{"formula": "S", "sg": "Pbam", "case": "+2% uniaxial strain along [001]", "xc": "PBE+D3(BJ)", "length of lattice vector c [angstrom]": 2.576, "D_calc [g/cc]": 2.542, "average nearest-neighbor distance [angstrom]": 2.012, "shortest S nearest-neighbour distance [angstrom]": 2.012, "longest center-to-vertex distance in the S coordination polyhedron [angstrom]": 2.012, "average Poisson strain [%]": -0.218, "observed": "unstrained S (α, orthorhombic, Fddd): density 2 g/cm³"}
{"formula": "ZrGePbO₆", "sg": "P2", "xc": "GGA-PBE", "theoretical VBM–CBM gap [eV]": 2.26}
{"formula": "H₂NiO₂", "sg": "P-3m1", "case": "P-3m1 symmetry prior to optimization", "xc": "LDA", "highest spin magnetic moment among all atomic sites [Bohr magnetons]": 1.581, "observed": "ordered moment 2 μB (beta, brucite type, powder, for Ni, neutron diffraction)"}
{"formula": "Tl₂Al₅", "sg": "C2/m", "xc": "LDA", "Tl-site bond length averaged over the 10 nearest neighbours [angstrom]": 3.192}
{"formula": "GaTe", "case": "free-standing 2D crystal", "xc": "r2SCAN+rVV10", "ionization potential (IP) [eV]": 5.53}
{"formula": "ordered W₀.₅Mo₀.₅S₀.₂₅Te₁.₇₅", "sg": "Pm", "case": "+1% [100] uniaxial strain", "xc": "rev-vdW-DF2", "mean atomic volume [Å^3/atom]": 24.7}
{"formula": "HfGe₂Si₃N₈", "sg": "Cm", "case": "ε = +2.4% along [001], all other strain components zero", "xc": "GGA-PBEsol", "strain-induced change in total energy [meV atom⁻¹]": 7.352, "axial stress under uniaxial loading (tensile positive) [GPa]": 10.00}
{"formula": "ordered In₀.₇₅Al₀.₂₅P", "sg": "P-43m", "case": "+1.2% (001) biaxial strain", "xc": "GGA-PBE", "direction-averaged hole mass m_h (harmonic mean) [m₀]": 0.184, "strain-induced change in total energy [meV atom⁻¹]": 2.062, "mean in-plane stress (negative in compression) [GPa]": 1.088}
{"formula": "ilmenite-type LiNbO₃", "sg": "R-3", "xc": "mBJ", "theoretical minimum vertical band gap [eV]": 4.693, "observed": "LiNbO3 (R3c): smallest direct gap 4.0 eV (single crystal, 298 K, direct transition)"}
{"formula": "NaIn", "sg": "Fd-3m", "xc": "MS2", "DOS within ~0.2 eV of E_F [states/eV per atom]": 0.245, "mean magnitude of the group velocity on the Fermi surface [10⁵ m/s]": 7.454}
{"formula": "cubic perovskite BaMoO₃", "sg": "Pm-3m", "case": "-1% (110) biaxial strain", "xc": "GGA-PBEsol", "strain-induced change in total energy [meV atom⁻¹]": 2.804, "mean in-plane stress (negative in compression) [GPa]": -3.442}
{"formula": "BaYCuCoO5", "sg": "P4mm", "case": "+2% uniaxial strain along [100]", "xc": "GGA-PBEsol", "remark": "doubtful", "DOS within ~0.2 eV of E_F [states/eV per atom]": 0.406, "spin polarisation in the vicinity of the Fermi level [%]": -33.07, "strain-induced change in total energy [meV atom⁻¹]": 2.855}
{"formula": "Sc₃Tl", "sg": "Pm-3m", "xc": "LDA+U", "DOS within ~0.2 eV of E_F [states/eV per atom]": 1.872, "mean magnitude of the group velocity on the Fermi surface [10⁵ m/s]": 1.541, "isotropic shear modulus μ (Hill approximation) [GPa]": 32.98, "Young's modulus (Voigt–Reuss–Hill average) [GPa]": 85.98, "c11 [GPa]": 107.3, "c12 [GPa]": 55.81}
{"formula": "KNbCl₆", "sg": "F-43m", "case": "+2.4% (001) biaxial strain", "xc": "HSE06", "theoretical VBM–CBM gap [eV]": 3.02}
{"formula": "zincite (ZnO)", "case": "+1.2% [0001] uniaxial strain", "xc": "LDA", "strain-induced change in total energy [meV atom⁻¹]": 0.723, "axial stress under uniaxial loading (tensile positive) [GPa]": 1.693}
{"formula": "cubic ZrO₂", "sg": "Fm-3m", "case": "at 6 gigapascals", "xc": "PBE0", "theoretical minimum vertical band gap [eV]": 6.242, "observed": "ZrO2 (monoclinic, P21/c) at ambient pressure: smallest direct gap 5.3 eV (electron energy loss spectroscopy)"}
{"formula": "KYS₂", "sg": "R-3m", "xc": "GW (G₀W₀@PBE)", "theoretical VBM–CBM gap [eV]": 3.85, "observed": "KYS2 (R-3m): band gap 4.01 eV (doped, band edge in photoluminescence excitation)"}
{"formula": "cubic Mn3Ga", "sg": "Fm-3m", "xc": "GGA-PBEsol", "remark": "not the ground state", "c12 [GPa]": 196.6, "c44 [GPa]": 137.6, "highest spin magnetic moment among all atomic sites [Bohr magnetons]": 1.177, "Hill-averaged Poisson ratio": 0.331, "longitudinal sound speed in the polycrystalline material [km/s]": 6.261, "polycrystalline shear wave velocity [km/s]": 3.147, "observed": "Mn3Ga (D0_22, I4/mmm): ordered moment 3.29 μB (for Mn, 2b site, total magnitude, tilted 21 deg from c-axis, neutron diffraction)"}
{"formula": "Li₂PbSn", "sg": "P4/mmm", "case": "+1.5% [110] uniaxial strain", "xc": "rVV10", "theoretical VBM–CBM gap [eV]": 0.00}
{"formula": "ordered PbS₀.₅Se₀.₅", "sg": "R-3m", "xc": "r2SCAN+rVV10", "theoretical minimum vertical band gap [eV]": 0.576, "observed": "PbS0.5Se0.5 (alloy, Fm-3m): band gap 0.33 eV (300 K)"}
{"formula": "Mo", "sg": "Im-3m", "xc": "r2SCAN+rVV10", "DOS within ~0.2 eV of E_F [states/eV per atom]": 0.560, "mean magnitude of the group velocity on the Fermi surface [10⁵ m/s]": 8.438, "isotropic shear modulus μ (Hill approximation) [GPa]": 131.3, "Young's modulus (Voigt–Reuss–Hill average) [GPa]": 340.8, "c11 [GPa]": 506.2, "c12 [GPa]": 167.4, "observed": "shear modulus 122.9 GPa, Young's modulus 324 GPa (wire), C11 460 GPa (bcc, single crystal, 298 K), C12 173 GPa (bcc)"}
{"formula": "Si3CGe2", "sg": "P3m1", "case": "at 8 GPa", "xc": "GGA-PBEsol", "mean atomic volume [Å^3/atom]": 16.2}
{"formula": "KScNb₂O₆", "sg": "P4/mmm", "xc": "SevenNet-l3i5 (machine-learned potential)", "mean atomic volume [Å^3/atom]": 13.2}
{"formula": "ZrSSe", "case": "free-standing 2D crystal", "xc": "MS2", "electron affinity (EA) [eV]": 5.16}